Simulation summary

Sr2MgP2 (Pnma)
functional: r²SCAN+rVV10
volume: 26.9 Å³/atom

double perovskite Ba2MnWO6 (Fm-3m, No. 225)
functional: r²SCAN+U
volume: 13.9 Å³/atom

tetragonal MgCdSiS4 (I-4, No. 82)
functional: r2SCAN
volume: 22.8 Å³/atom

trigonal K3TbAs2 (P-3m1, No. 164)
functional: r²SCAN+rVV10
volume: 43.1 Å³/atom

tetragonal HfCo2Si2 (I4/mmm, No. 139)
functional: r2SCAN
volume: 13.1 Å³/atom

cubic BaIr4As12 (Im-3, No. 204)
functional: r2SCAN
volume: 19.0 Å³/atom

Li3CuMn2Te4 (P-42m)
functional: r2SCAN
volume: 25.6 Å³/atom

rhombohedral Li2UF7 (R3m, No. 160)
functional: r2SCAN
volume: 19.8 Å³/atom

tetragonal NbRe2 (I4/mmm, No. 139)
functional: r2SCAN
volume: 15.8 Å³/atom

rhombohedral CuSn2P2 (R-3m, No. 166)
functional: rev-vdW-DF2
volume: 21.0 Å³/atom

tetragonal Hf2Ga7 (P4/mmm, No. 123)
functional: PBE
volume: 17.7 Å³/atom

rhombohedral AcCoH6 (R-3m, No. 166)
functional: r2SCAN
volume: 9.3 Å³/atom

hexagonal Li3As (P6/mmm, No. 191)
functional: PBE
volume: 21.7 Å³/atom
experiment: Li3As (P63/mmc): volume 16.27 Å³/atom (diffraction)

Mg2SnSe4 (I-4)
functional: HSEsol
volume: 27.2 Å³/atom

tetragonal CuBeP (P4/nmm, No. 129)
functional: r2SCAN
volume: 12.5 Å³/atom

tetragonal S2Br2 (I-4, No. 82)
functional: r²SCAN+D4
volume: 34.8 Å³/atom
experiment: S2Br2 (Aea2): volume 30.02 Å³/atom (diffraction)